Computed values

crystal & space group & case & functional & remark & result & measured \\
\hline
lead magnesium oxide PbMgO3 & R3c & (01-12) face & r2SCAN & may be polar & surface energy 1.5 J/m2 & - \\
lanthanum iridium silicide LaIr6Si4 & P-6m2 & - & r²SCAN, from the Fermi surface & - & mean plasma frequency 2.63 eV & - \\
NdCuOTe & P4/nmm & - & HSE06 & 4f levels left out & calculated least direct gap 2.62 eV; calculated band gap with spin-orbit coupling 2.00 eV & band gap = 2.26 eV (293 K, optical absorption edge) \\
B6As & R-3m & - & QSGW with the vertex & - & band gap by QSGW with the vertex 3.57 eV; least direct gap by QSGW with the vertex 3.76 eV & band gap = 3.37 eV (294 K, photoluminescence); B6As (R-3m): smallest direct gap = 3.46 eV (film, room-temperature spectroscopic ellipsometry) \\
Ag2PbHgSe2S2 & C2 & - & r²SCAN+rVV10 & - & net moment 0.0 μB/atom & - \\
Cs4MgCl6 & R-3c & - & HSE06 & - & calculated band gap 6.0 eV & - \\
Li-Rh-Ga compound Li3Rh2Ga3 & R3m & - & r2SCAN & - & elongation of the equilibrium shape 1; flatness of the equilibrium shape 1.15; share of the equilibrium shape on its main form of face 50 %; mean surface energy of the equilibrium shape 0.987 J/m²; formation energy of a 5 nm particle -0.454 eV per atom; sphericity of the equilibrium shape 0.89 & - \\
vanadium gallium carbide V3GaC2 & P63/mmc & - & r2SCAN & - & net moment 0.0 μB/atom & - \\